| compound | space group | system | functional | result | experimental value |
|---|---|---|---|---|---|
| Pb3SnMgTe5 | #160 | - | r2SCAN | cell length a 4.516 Å; lattice parameter c 55.55 Å; density 7.122 g/cm^3; average nearest-neighbor distance 3.166 Å; min. Mg–1NN distance 3.027 Å; first-shell Mg bond distance (max.) 3.076 Å | - |
| CaFe2O4-type CaGa2O4 | - | - | GFN1-xTB (tight binding) | cell volume per atom 11 Å3/atom | CaGa2O4 (P21/c): volume 13.29 Å³/atom (diffraction) |
| RbNa5As2 | Immm | - | MACE-MPA-0 (machine-learned potential) | K0 17 GPa | - |
| ordered W0.5Mo0.5Se0.5Te1.5 | #156 | - | HSE06 | calculated minimum vertical band gap 0.736 eV | - |
| Pd7AlGe2 | #139 | - | r2SCAN | density of states within about 0.2 eV of the Fermi energy 0.285 states/eV per atom | - |
| CaYB2S6 | #148 | under 1 GPa pressure | TM | density of states within about 0.2 eV of the Fermi energy 0.711 states/eV per atom | - |
| Hf2TiV2Se10 | P-3m1 | - | rVV10 | lowest optical phonon frequency at Γ (imaginary shown as negative) 14.03 cm⁻¹ | - |
| Sn5C4O | #166 | - | r2SCAN+D3(BJ) | E_f 0.8 eV atom⁻¹ | - |
| BaCo3O4 | #65 | - | PET-OMat-S (machine-learned potential) | cell volume per atom 16 Å3/atom | - |
| FeRuPt4Ni4 | #99 | (110) in-plane biaxial strain of +0.75% | r2SCAN | net magnetic moment μ 0.8 Bohr magnetons per atom | - |
| C9H4Cl3IO | P-1 | - | MN15 | calculated band gap 6.2 eV | - |
| Cs2PdHgBr6 | #139 | - | evGW0@PBEsol | calculated band gap 2.5 eV | - |
| SnHg3S4 | P-43m | -1% biaxial strain in the (001) plane | PBEsol | strain energy per atom 0.555 meV/atom; average in-plane stress (σxx + σyy)/2 (tensile > 0) -0.329 GPa | - |
| BeCu3O4 | #215 | - | HSE03+SOC | lowest optical phonon frequency at Γ (imaginary shown as negative) -67.82 cm⁻¹ | - |
| CrTi5HfN7 | #160 | - | PBEsol | density of states within about 0.4 eV of the Fermi energy 0.392 states/eV per atom; degree of spin polarisation around EF -1.16 %; maximum site-projected spin moment 1.923 μ_B | - |
| B6NAs5 | Pmm2 | - | HSE06 | calculated minimum vertical band gap 1.167 eV | - |